Computed values

PBEsol run on ZnNbF₆ in Fm3̄m, cubic finished: longitudinal wave velocity of the polycrystalline aggregate = 6.077 km/s, speed of sound (shear waves, polycrystal) = 2.923 km/s, Debye temperature derived from elastic moduli = 390.0 K
r2SCAN run on Mn₂Co₃Au₃ in Pmmm, orthorhombic finished: longitudinal wave velocity of the polycrystalline aggregate = 4.188 km/s, speed of sound (shear waves, polycrystal) = 2.173 km/s, Debye temperature derived from elastic moduli = 298.0 K
PET-MAD-S 1.6 (machine-learned potential) run on Y2AuIr in Fm-3m finished: longitudinal wave velocity of the polycrystalline aggregate = 3.586 km/s, speed of sound (shear waves, polycrystal) = 1.787 km/s, Debye temperature derived from elastic moduli = 214.8 K
PBEsol run on CoFeAs in F4̄3m, cubic (remark: doubtful: the cell is unstable against strain in DFT) finished: longitudinal wave velocity of the polycrystalline aggregate = 5.766 km/s, speed of sound (shear waves, polycrystal) = 2.761 km/s, Debye temperature derived from elastic moduli = 395.4 K
MACE-MPA-0 (machine-learned potential) run on rock-salt LaS in Fm3̄m, cubic, on the lattice of ThS finished: longitudinal wave velocity of the polycrystalline aggregate = 5.408 km/s, speed of sound (shear waves, polycrystal) = 2.793 km/s, Debye temperature derived from elastic moduli = 325.3 K [experiment: unstrained LaS (Fm-3m): Debye temperature = 276 K (calorimetric, low-temperature specific heat)]
SevenNet-l3i5 (machine-learned potential) run on Ag₄SnBi in F4̄3m, cubic finished: longitudinal wave velocity of the polycrystalline aggregate = 2.857 km/s, speed of sound (shear waves, polycrystal) = 1.058 km/s, Debye temperature derived from elastic moduli = 128.6 K
MACE-MPA-0 (machine-learned potential) run on MnHg₃Se₄ in P4̄3m, cubic finished: longitudinal wave velocity of the polycrystalline aggregate = 2.880 km/s, speed of sound (shear waves, polycrystal) = 1.325 km/s, Debye temperature derived from elastic moduli = 143.6 K
EAM (force field) run on Cu3Au-type Ni₃Pt finished: longitudinal wave velocity of the polycrystalline aggregate = 4.757 km/s, speed of sound (shear waves, polycrystal) = 2.283 km/s, Debye temperature derived from elastic moduli = 339.0 K
SevenNet-0 (machine-learned potential) run on InAlS₃ in Pm3̄m, cubic finished: longitudinal wave velocity of the polycrystalline aggregate = 4.651 km/s, speed of sound (shear waves, polycrystal) = 1.551 km/s, Debye temperature derived from elastic moduli = 191.1 K
PBEsol run on Ca₈Ir in Fm3̄m, cubic finished: longitudinal wave velocity of the polycrystalline aggregate = 3.548 km/s, speed of sound (shear waves, polycrystal) = 1.911 km/s, Debye temperature derived from elastic moduli = 190.1 K
PBEsol run on Sc₂Fe₂Al in Immm, orthorhombic finished: longitudinal wave velocity of the polycrystalline aggregate = 6.026 km/s, speed of sound (shear waves, polycrystal) = 3.040 km/s, Debye temperature derived from elastic moduli = 406.2 K
PBEsol run on RuCo₂Pt₅Ni₂ in P2/m, monoclinic finished: longitudinal wave velocity of the polycrystalline aggregate = 5.081 km/s, speed of sound (shear waves, polycrystal) = 2.729 km/s, Debye temperature derived from elastic moduli = 384.1 K
r2SCAN run on Ni₃Pd₃Ga₂ in Pmmm, orthorhombic finished: longitudinal wave velocity of the polycrystalline aggregate = 5.191 km/s, speed of sound (shear waves, polycrystal) = 2.574 km/s, Debye temperature derived from elastic moduli = 366.2 K
PBEsol run on Nb₂Mo₅Co in Pmmm, orthorhombic finished: longitudinal wave velocity of the polycrystalline aggregate = 6.208 km/s, speed of sound (shear waves, polycrystal) = 3.188 km/s, Debye temperature derived from elastic moduli = 428.7 K
LDA run on NbCoNiAl in F4̄3m, cubic (remark: doubtful) finished: longitudinal wave velocity of the polycrystalline aggregate = 5.920 km/s, speed of sound (shear waves, polycrystal) = 2.266 km/s, Debye temperature derived from elastic moduli = 329.5 K
PET-MAD-S 1.6+D3(BJ) (machine-learned potential) run on ScInBr₆ in Fm3̄m, cubic finished: longitudinal wave velocity of the polycrystalline aggregate = 4.000 km/s, speed of sound (shear waves, polycrystal) = 2.082 km/s, Debye temperature derived from elastic moduli = 207.9 K
SevenNet-l3i5 (machine-learned potential) run on Ti3GaC in Pm-3m finished: longitudinal wave velocity of the polycrystalline aggregate = 7.079 km/s, speed of sound (shear waves, polycrystal) = 3.515 km/s, Debye temperature derived from elastic moduli = 481.5 K
PET-OMat-S+D3(BJ) (machine-learned potential) run on Ag₂HfWO₆ in Fm3̄m, cubic finished: longitudinal wave velocity of the polycrystalline aggregate = 5.834 km/s, speed of sound (shear waves, polycrystal) = 3.008 km/s, Debye temperature derived from elastic moduli = 428.5 K
r2SCAN run on Gd₂Zn₂Cu in C2/m, monoclinic (remark: doubtful: it relaxed to a cell whose proportions differ from the given one's by over 8%) finished: longitudinal wave velocity of the polycrystalline aggregate = 3.460 km/s, speed of sound (shear waves, polycrystal) = 1.651 km/s, Debye temperature derived from elastic moduli = 200.1 K
PET-OMat-S (machine-learned potential) run on IrIn₄ in Im3̄m, cubic finished: longitudinal wave velocity of the polycrystalline aggregate = 3.487 km/s, speed of sound (shear waves, polycrystal) = 1.857 km/s, Debye temperature derived from elastic moduli = 211.1 K
PBEsol run on YbPd₂ in Fd3̄m, cubic finished: longitudinal wave velocity of the polycrystalline aggregate = 3.876 km/s, speed of sound (shear waves, polycrystal) = 1.965 km/s, Debye temperature derived from elastic moduli = 252.2 K
PBEsol run on TaP in P-6m2 finished: longitudinal wave velocity of the polycrystalline aggregate = 5.892 km/s, speed of sound (shear waves, polycrystal) = 3.427 km/s, Debye temperature derived from elastic moduli = 454.1 K
PBEsol run on ZrRuFeGe in F4̄3m, cubic finished: longitudinal wave velocity of the polycrystalline aggregate = 6.037 km/s, speed of sound (shear waves, polycrystal) = 3.185 km/s, Debye temperature derived from elastic moduli = 438.5 K
MEAM (force field) run on rock-salt NbC in Fm3̄m, cubic finished: longitudinal wave velocity of the polycrystalline aggregate = 8.753 km/s, speed of sound (shear waves, polycrystal) = 4.757 km/s, Debye temperature derived from elastic moduli = 693.0 K [experiment: Debye temperature = 790 K (calorimetric, T³ term of the low-temperature heat capacity)]
PET-MAD-S 1.6 (machine-learned potential) run on IrS₂ in Pa3̄, cubic finished: longitudinal wave velocity of the polycrystalline aggregate = 5.357 km/s, speed of sound (shear waves, polycrystal) = 3.086 km/s, Debye temperature derived from elastic moduli = 408.0 K
MACE-MPA-0 (machine-learned potential) run on WCo₄Al in F4̄3m, cubic finished: longitudinal wave velocity of the polycrystalline aggregate = 5.553 km/s, speed of sound (shear waves, polycrystal) = 2.810 km/s, Debye temperature derived from elastic moduli = 413.7 K
MACE-MPA-0 (machine-learned potential) run on NbMnRhAl in F-43m finished: longitudinal wave velocity of the polycrystalline aggregate = 5.807 km/s, speed of sound (shear waves, polycrystal) = 2.989 km/s, Debye temperature derived from elastic moduli = 410.3 K
r2SCAN run on Ta₂MnFeIr₂Al₂ in P4̄m2, tetragonal finished: longitudinal wave velocity of the polycrystalline aggregate = 5.484 km/s, speed of sound (shear waves, polycrystal) = 2.984 km/s, Debye temperature derived from elastic moduli = 410.1 K
PET-MAD-S 1.6 (machine-learned potential) run on FrKGaAgCl₆ in F4̄3m, cubic finished: longitudinal wave velocity of the polycrystalline aggregate = 3.656 km/s, speed of sound (shear waves, polycrystal) = 1.966 km/s, Debye temperature derived from elastic moduli = 218.9 K
r2SCAN run on Cs2NpCl6 in Fm-3m (remark: doubtful) finished: longitudinal wave velocity of the polycrystalline aggregate = 2.173 km/s, speed of sound (shear waves, polycrystal) = 1.192 km/s, Debye temperature derived from elastic moduli = 122.1 K
PBEsol run on ScGa2AlN4 in Pmm2 finished: longitudinal wave velocity of the polycrystalline aggregate = 7.659 km/s, speed of sound (shear waves, polycrystal) = 3.992 km/s, Debye temperature derived from elastic moduli = 583.9 K
SevenNet-l3i5 (machine-learned potential) run on Mg₆TiS₈ in Fm3̄m, cubic finished: longitudinal wave velocity of the polycrystalline aggregate = 6.354 km/s, speed of sound (shear waves, polycrystal) = 3.554 km/s, Debye temperature derived from elastic moduli = 442.7 K